DFT results

| Compound | Space group | System | Method | Remark | Volume per atom [A^3/atom] | lab value |
|---|---|---|---|---|---|---|
| MgZnCuInS₄ | I4̄, No. 82 | - | MACE-MPA-0 (machine-learned potential) | - | 22 | - |
| Hf₃TaN | Pm3̄m, No. 221 | - | DFT (r2SCAN) | - | 18 | - |
| Ba₂TiTaO₆ | Fm3̄m, No. 225 | - | MACE-MPA-0 (machine-learned potential) | - | 14 | - |
| HfNi₂Cu | I4/mmm, No. 139 | - | hybrid DFT (HSE06) | - | 13 | - |
| Pb₄S₃Te | R3m, No. 160 | - | DFT (PBEsol) | - | 32 | - |
| VSn₃Se₈ | P2/m, No. 10 | - | rVV10 | - | 25 | - |
| wurtzite InSb | - | -0.75% uniaxial strain parallel to [0001] | PBE0 | - | 35 | unstrained InSb (F-43m): volume = 33.85 Å³/atom (diffraction) |
| SrO₂ | Immm, No. 71 | under an applied pressure of 5 GPa | DFT (r2SCAN) | - | 14 | SrO2 (I4/mmm) at ambient pressure: volume = 13.76 Å³/atom (diffraction) |
| MnAl12 | Im-3 | - | hybrid DFT (HSE06) | - | 16 | - |
| GaAl₃As₃Sb | Cm, No. 8 | (100) biaxial strain, ε = -1.5% | GFN1-xTB (tight binding) | - | 23 | - |
| MnWPt₁₀ | C2/m, No. 12 | - | DFT (PBEsol) | not the ground state | 15 | - |
| Cs₂MgH₄ | I4/mmm, No. 139 | +0.8% uniaxial strain parallel to [100] | DFT (r2SCAN) | - | 20 | unstrained Cs2MgH4 (Pnma): volume = 23.59 Å³/atom (diffraction) |
| CdMgZnTe₃ | Cc, No. 9 | - | PBEsol+D3 | - | 31 | - |
| Cs₂MnF₅ | P4/mmm, No. 123 | - | HISS | - | 22 | - |
| In₂Ga₂As₃Sb | P3m1, No. 156 | - | r²SCAN+D3(BJ)+SOC | - | 27 | - |
| Cd₂ZnSeSTe | C2, No. 5 | - | DFT (r2SCAN) | - | 27 | - |